chalcopyrite CuAlSe₂, substitutional As impurity at the Se site, 1-in-16 replacement by BEEF-vdW => calculated widest gap near the Fermi level 1.191 eV, calculated gap between filled and empty levels 0.000 eV; vs experiment: undoped CuAlSe2 (I-42d): band gap = 2.5 eV (optical absorption and thermoreflectance)
orthorhombic Nb₃N (space group Pnma) by HSE => density of states within about 0.4 eV of the Fermi level 0.330 states/eV per atom
monoclinic Ba₃Pd₂Zn₄ (space group C2/m), substitutional Mg impurity at the Zn site (next to 1 Pd and 2 Zn), 1-in-12 replacement by HSE => density of states within about 0.4 eV of the Fermi level 0.547 states/eV per atom
Pd5Cu3 (space group Cmmm), Li substituting for Cu (next to 2 Cu and 10 Pd), 1 in 12 by HSE => substitution energy -0.8 eV
Pt12Sn3Pb (space group Im-3m) by GGA-PBEsol => volume 16 Å³/atom
tetragonal Cs₂PdHgCl₆ (space group I4/mmm) by GGA-PBEsol => volume 29 Å³/atom; vs experiment: volume = 30.03 Å³/atom (diffraction)
tetragonal Sc₂InAlN₄ (space group P4mm), (110) slab, 4.5 Å thick film by r²SCAN => ionization energy 4.1 eV
orthorhombic Pt₂NiCu₅ (space group Pmmm), neutral Cu antisite on the Pt site, 32-atom simulation cell by r²SCAN => density of states within about 0.4 eV of the Fermi level 0.760 states/eV per atom
NiPt2Ag5 (space group Cmmm) by SevenNet-l3i5 (machine-learned potential) => volume 17 Å³/atom
orthorhombic Mg₂ZnS₂Se (space group Cmc2₁), (110) slab, 6.0 Å thick film by GGA-PBEsol => surface energy 0.5 J/m2
orthorhombic In₂MnTeO₈ (space group Cmmm), (100) slab, 9.9 Å thick film by r²SCAN+rVV10 => surface energy 2.0 J/m2
rhombohedral TlYbS₂ (space group R3̄m), neutral S-site vacancy, 28-atom simulation cell by TM => density of states within about 0.4 eV of the Fermi level 0.315 states/eV per atom
orthorhombic TaNb₂Mo₃ (space group Amm2), (010) slab, 9.6 Å thick film by WC (remark: doubtful: it includes the strain energy of another functional's geometry) => surface energy 3.5 J/m2
delta′-Ti₂N, substitutional vanadium impurity at the Ti site, x_V = 12.5% by v2-sregTM => density of states within about 0.4 eV of the Fermi level 0.531 states/eV per atom
monoclinic Mg₄PdBi (space group C2/c), neutral Bi-site vacancy, 24-atom simulation cell by r²SCAN+SOC => density of states within about 0.4 eV of the Fermi level 0.341 states/eV per atom
orthorhombic K₃Pt₂O₄ (space group Cmcm), neutral K-site vacancy (6-fold site), 36-atom simulation cell by r²SCAN => density of states within about 0.4 eV of the Fermi level 0.513 states/eV per atom
trigonal Ba₃Zr₂PbO₉ (space group P3̄m1) by GGA-PBEsol => volume 15 Å³/atom
tetragonal Mg₂Pt₉Sb (space group P4/mmm) by r²SCAN => density of states within about 0.4 eV of the Fermi level 0.591 states/eV per atom
K2LiInAs2 (space group Cmce), (110) surface, 14.8 Å film by HSE12s => calculated band gap 1.3 eV
SnSi3 (space group Pm), neutral Si vacancy (site 9 of 9), 24-atom cell by HSE12s => density of states within about 0.4 eV of the Fermi level 0.139 states/eV per atom
orthorhombic Pt₃Si by BEEF-vdW (remark: doubtful: it includes the strain energy of another functional's geometry) => formation energy -0.5 eV/atom; vs experiment: Pt3Si (phase not stated): formation enthalpy = -211 kJ/mol (298 K)
cubic TiPtCu₄ (space group F4̄3m), substitutional Hf impurity at the Ti site, 1-in-4 replacement by r²SCAN => density of states within about 0.4 eV of the Fermi level 0.457 states/eV per atom
tetragonal BaCuAsS₄ (space group I4̄), neutral As-site vacancy, 28-atom host supercell, chemical potentials taken from the elemental phases by SCAN+rVV10 (remark: doubtful: it includes the strain energy of another functional's geometry) => formation energy 2.7 eV
monoclinic NaGaAs (space group C2/m), (001) slab, 14.2 Å thick film by r²SCAN => ionization energy 3.0 eV